We ran PBEsol on a N-for-O substitution (site 4 of 4) in Re2MoO9 (space group Cmmm) (on 1 of 18 sublattice sites) and found that its lattice constant a is 7.342 Å, its lattice constant b is 12.82 Å, its lattice constant c is 3.782 Å, its mean distance from the doped site to its 2 nearest neighbours is 1.857 Å and its change in volume per atom is 0.552 %. When Cd4ZnTe5 (space group R3m) is calculated with PBEsol, the formation energy is -0.37 eV per atom. When a neutral O vacancy (next to 6 Mg) in MgCdZnO3 (space group P-3m1) (48-atom cell, chemical potentials of the pure elements) is calculated with LDA (remark: doubtful: it includes the strain energy of another functional's geometry), the formation energy is 6.49 eV. When TiO2 (space group P42/nmc) is calculated with PBEsol, the highest zone-centre vibration of the computed cell is 751.1 cm⁻¹. We ran optB88-vdW on a neutral C antisite on the Si site in TaSiC2 (space group R3m) (28-atom simulation cell) and found that its density of states within about 0.4 eV of the Fermi level is 0.362 states/eV per atom. We ran r2SCAN on a neutral W vacancy (next to 4 Nb and 4 W) in NbW4 (space group I4/mmm) (25-atom simulation cell) and found that its mean outward shift of the defect site's first shell of neighbours is -0.049 Å and its largest shift of a host atom is 0.065 Å. When the (110) surface plane of rocksalt SrO (film 9.1 angstroms in thickness) is calculated with PBEsol, the calculated band gap is 1.69 eV. Measurements on bulk SrO (Fm-3m) find a band gap of 5.77 eV. We ran r2SCAN on A15 Nb3Sn (remark: doubtful) and found that its density of states within about 0.4 eV of the Fermi level is 1.023 states/eV per atom. We ran PBEsol on the neutral Ge self-interstitial in Si5CGe4 (space group Cm) (30-atom simulation cell) and found that its largest shift of a host atom is 1.462 Å. When Pt6STe5 (space group Cm) is calculated with PET-MAD-S 1.6 (machine-learned potential), the shear modulus (Hill average) is 25.51 GPa and the Young's modulus (Hill average) is 66.07 GPa. We ran PBE on the (0001) surface plane of α-Ti (film 4.6 angstroms in thickness) and found that its work function is 4.23 eV. In experiments on the (0001) surface of Ti (P63/mmc), the work function is 4.45 eV ((0001) face). When a sheet of W2S3Se (space group C2/m) (2-layer) is calculated with PBE0@PBE, the calculated band gap is 2.54 eV. When a neutral Si antisite on the Ge site in GeSiO4 (space group I41md) (48-atom simulation cell) is calculated with PBEsol, the calculated widest gap near the Fermi level is 3.033 eV and the calculated gap between filled and empty levels is 3.033 eV. We ran PBEsol on CaZnHf2O4F4 (space group Cm) and found that its density is 7.185 g/cm³, its mean distance to the nearest neighbour is 2.099 Å, its lattice constant a is 12.46 Å, its lattice constant b is 3.618 Å, its lattice constant c is 6.246 Å and its β of the conventional cell is 98.51 °. When a sheet of Sn2Ge2H (outermost H replaced by Br) is calculated with HSE06, the electron affinity is 5.46 eV. We ran RPBE on TiGa3O6 (space group R3) and found that its magnetic moment is 0.10 μB per atom. We ran PBE+D3(BJ) on a P-for-S substitution (site 2 of 3) in Hf2ZrS6 (space group P-3m1) (on 1 of 24 sublattice sites) (remark: doubtful) and found that its net spin moment of the cell is 0.096 μB and its largest spin moment on one atom is 0.015 μB. When the (100) surface plane of GaAl2As3 (space group Imm2) (film 4.1 angstroms in thickness) is calculated with HSE06@PBE, the calculated smallest direct gap is 2.665 eV. When the (100) surface of ε-Ag3Sn (space group Pmmn) (9.6 Å film) is calculated with LDA, the work function is 4.74 eV. When matlockite-type BaFCl (space group P4/nmm) is calculated with r2SCAN, the formation energy is -3.64 eV per atom. We ran PBEsol on Zr3CN (space group R-3) and found that its lattice constant a is 5.653 Å and its lattice constant c is 15.79 Å. When the (010) surface of Nb2AsP (space group Imm2) (5.1 Å film) is calculated with PBEsol, the work function is 4.46 eV. When a neutral As vacancy (next to 3 Ga and 1 In) in In3Ga2P3As2 (space group Cm) (30-atom simulation cell) is calculated with r2SCAN, the mean outward shift of the defect site's first shell of neighbours is -0.156 Å and the largest shift of a host atom is 0.686 Å. When a Sn-for-Si substitution (site 5 of 5) in Co4NiSi10 (space group R-3m) (3.33% Sn doping) is calculated with LDA, the density of states within about 0.4 eV of the Fermi level is 0.269 states/eV per atom.